crystal	symmetry	system	functional	cell volume per atom [Å³/atom]	observed
IrPtCu₆	P6̄m2, No. 187	-	DFT (PBEsol)	12.3	-
ordered SnS₀.₅Se₀.₅	P4/mmm, No. 123	-	DFT (PBE)	26.5	-
cobalt monosilicide (CoSi)	F4̄3m, No. 216	-	DFT (PBEsol)	15.9	-
Ag₂In	P6₃/mmc, No. 194	at 2.5 GPa	PET-OMat-S (machine-learned potential)	19.2	-
Ga2PN	P-4m2	at 2 GPa	DFT (PBEsol)	15.1	-
HfMoN₂	P6̄m2, No. 187	-2% biaxial strain in the (0001) plane	DFT (PBE)	10.7	-
Ga3AlN4	Cm	-	PET-OMAD-S (machine-learned potential)	11.2	-
A15 Nb₃Au	-	-	DFT (PBEsol)	17.3	volume 17.66 Å³/atom (diffraction)
ordered Hf₀.₅Ti₀.₅O₂	P4/nbm, No. 125	started as P4/nbm	MACE-MPA-0+D3(BJ) (machine-learned potential)	10.4	-
Sn₂Ge₃SiN₈	Cm, No. 8	+1% biaxial strain in the (001) plane	DFT (PBEsol)	10.9	-
NbBi	I4₁md, No. 109	+1.6% biaxial strain in the (001) plane	DFT-LDA	22.7	-
SrAu₅	P6/mmm, No. 191	-	DFT (PBEsol)	20.7	volume 21.10 Å³/atom (diffraction)
ordered Mg₀.₂₅Zn₀.₇₅O	P3m1, No. 156	-2% biaxial strain in the (0001) plane	DFT-LDA	11.3	-
tungsten phosphide (WP)	P6₃/mmc, No. 194	-	r2SCAN meta-GGA	17.6	WP (Pnma): volume 14.39 Å³/atom (diffraction)
NiSiH₆	P4/mmm, No. 123	-	DFT-LDA	8.0	-
AuSn₈Sb	C222, No. 21	-1.6% biaxial strain in the (001) plane	DFT (PBE)	28.0	-